Calculated properties

Within a calculation of effective masses (r2SCAN on HSE06's structure, without spin-orbit coupling), GaSnSbO6 (space group Cm) is found to have an average hole effective mass of 3.84 m_0, a conduction-band density of states effective mass of 0.28 m_0, a lightest principal electron mass of 0.25 m_0, a m*_e along the heaviest axis of 0.33 m_0, a CB to CB+1 separation ΔE at the CBM k-point of 3.37 eV and a hole density-of-states effective mass of 6.11 m_0.
AlAsO4 (space group I-4) was studied in a calculation of effective masses (r2SCAN on HSE06's structure, without spin-orbit coupling), where its average hole effective mass equals 10.35 m_0, its conduction-band density of states effective mass equals 0.56 m_0, its lightest principal electron mass equals 0.55 m_0, its m*_e along the heaviest axis equals 0.58 m_0, its CB to CB+1 separation ΔE at the CBM k-point equals 3.99 eV and its hole density-of-states effective mass equals 14.89 m_0.
Within r2SCAN+rVV10, averaged at 300 K, Ge2SiH (space group P-1) is found to have an average hole effective mass of 0.47 m_0.
In the lab, WS2 (single-layer 2H, P63/mmc) shows a hole mass of 0.45 m_e (monolayer, doped, 85 K, ARPES). WS2 (space group P63/mmc) was studied in a calculation of effective masses (r2SCAN on HSE06+D3's structure, without spin-orbit coupling), where its average hole effective mass equals 0.58 m_0, its conduction-band density of states effective mass equals 1.56 m_0, its lightest principal electron mass equals 0.44 m_0, its m*_e along the heaviest axis equals 0.51 m_0, its CB to CB+1 separation ΔE at the CBM k-point equals 1.07 eV and its hole density-of-states effective mass equals 0.59 m_0.
Within r2SCAN, averaged at 300 K, Cd2ZnTeO6 (space group R3) is found to have an average hole effective mass of 4.83 m_0.
Within r2SCAN+rVV10, averaged at 300 K, AgMgInI6 (space group R3) is found to have an average hole effective mass of 2.92 m_0.
SrIn2P2 (space group P63/mmc) was studied in r2SCAN+rVV10, averaged at 300 K, where its average hole effective mass equals 0.19 m_0.
K3HTe (space group Pm-3m) was studied in r2SCAN, averaged at 300 K, where its average hole effective mass equals 1.51 m_0.
triclinic CaGe2O5 was studied in r2SCAN, averaged at 300 K, where its average hole effective mass equals 3.51 m_0.
Within r2SCAN, averaged at 300 K, ZrSnN2 (space group R3m) is found to have an average hole effective mass of 1.16 m_0.
Within r2SCAN+rVV10, averaged at 300 K, CaLu2Se4 (space group P2/m) is found to have an average hole effective mass of 0.71 m_0.
Within r2SCAN, averaged at 300 K, Li2Hf3ON4 (space group Immm) is found to have an average hole effective mass of 0.45 m_0.